Computed values

* ordered W0.5Mo0.5Se2 (Pmmn, No. 59), +0.5% biaxial strain in the (010) plane: PET-OMat-S+D3(BJ) (machine-learned potential) volume per atom 20.0 Å³ per atom
* CdBaPF (P4/nmm, No. 129): B3LYP theoretical minimum direct band gap 2.309 eV
* ordered Sn0.5Si0.5O2 (P21/c, No. 14), +1% uniaxial strain along [100]: LDA directionally averaged hole effective mass (harmonic mean) 1.458 m_e, elastic strain energy 0.727 meV atom⁻¹, uniaxial stress σ (positive in tension) 2.396 GPa
* wurtzite GaSb (P63mc): PET-MAD-S 1.6+D3(BJ) (machine-learned potential) formation energy from the elements -0.20 eV per atom; vs experiment: GaSb (zincblende, F-43m): formation enthalpy = -44 kJ/mol (298 K)
* WBa3S6 (Fm-3m, No. 225): B3LYP theoretical band gap Eg 1.12 eV
* In4P2NSb (Cm, No. 8): HSE06+D3(BJ) (remark: doubtful: the step to a band edge, which was taken from another method's bands, may not hold here) theoretical band gap Eg 0.00 eV
* Ti7HfSi7Ge (Pm, No. 6), +4.5% biaxial strain in the (001) plane: r²SCAN theoretical band gap Eg 0.00 eV
* CdPb5Te6 (C2/m, No. 12), +4.5% uniaxial strain along [010], other dimensions held: PBE mean nearest-neighbor separation 3.164 Å, shortest bond length from Cd to its first coordination sphere 3.017 Å, longest Cd bond length in the first coordination shell 3.257 Å
* cubic perovskite strontium hafnate: HSE06 theoretical minimum direct band gap 5.814 eV; vs experiment: SrHfO3 (Pnma): band gap = 6.1 eV (film, spectroscopic ellipsometry)
* ordered Mg0.4Zn0.6O (R3m, No. 160), at 3 GPa: PBEsol me* 0.22 m_e
* V2MnCrO8 (C2/m, No. 12), +1% biaxial strain in the (001) plane: SCAN magnetization M 0.58 μB per atom
* 2H-aluminum nitride: HSE03 theoretical band gap Eg 5.16 eV; vs experiment: band gap = 6.2 eV (adamantine, 300 K)